1. trigonal HgPbS2 (P3m1, #156): DFT-PBE volume 31 Å³ per atom
2. tetragonal SiSn (I-4m2, #119): SevenNet-l3i5 (machine-learned potential) volume 22 Å³ per atom
3. B6N5P (P-6m2), at 4 GPa: GFN1-xTB (tight binding) (remark: doubtful: it relaxed to a cell whose proportions differ from the given one's by over 8%) volume 9 Å³ per atom
4. orthorhombic NiTiSi: CHGNet 0.3.0 (machine-learned potential) volume 13 Å³ per atom [lab value: volume = 13.19 Å³/atom (diffraction)]
5. rhombohedral Pd2ZrSrAs2 (R3m, #160): PET-OMat-S (machine-learned potential) volume 23 Å³ per atom
6. rhombohedral BiTe (R-3m, #166), (0001) biaxial strain, ε = +0.75%: PET-MAD-S 1.6 (machine-learned potential) (remark: doubtful: it relaxed to a cell whose proportions differ from the given one's by over 8%) volume 34 Å³ per atom [lab value: unstrained BiTe (P-3m1): volume = 33.89 Å³/atom (diffraction)]
7. tetragonal TiZrPb2O6 (P4mm, #99): DFT-PBE volume 14 Å³ per atom
8. rhombohedral GaScO3 (R3c, #161), external pressure of 10 GPa: DFT-PBE volume 10 Å³ per atom
9. anatase-type ZrO2: DFT-PBE volume 15 Å³ per atom [lab value: ZrO2 (P21/c): volume = 11.70 Å³/atom (diffraction)]
10. SnSi6C (Cm): vdW-DF-cx volume 19 Å³ per atom
11. orthorhombic W3NbTa2 (Cmmm, #65), (001) biaxial strain, ε = +1%: PET-OMAD-S (machine-learned potential) volume 17 Å³ per atom
12. orthorhombic CdPb3SeTe3 (Pmmm, #47), -3.6% axial strain in the [010] direction: GFN1-xTB (tight binding) volume 28 Å³ per atom